DFT results

[GGA-PBEsol] GdCu2 (Imma, no. 74), +1.5% biaxial strain parallel to (001): lattice parameter along the a axis = 4.343 angstrom, cell length b = 6.857 angstrom, length of lattice vector c = 7.091 angstrom, mass per unit volume = 8.944 g/cm³, nearest-neighbor distance averaged over all atoms = 2.628 angstrom, shortest Cu nearest-neighbour distance = 2.473 angstrom [lab value: GdCu2 (orthorhombic, distorted AlB2-type, Imma): a = 4.32, b = 6.858, c = 7.33 Å (diffraction, on the paper's own axes)]
[SCAN+rVV10] cubic CaVO3 (Pm-3m, no. 221): ΔHf = -3.11 eV/atom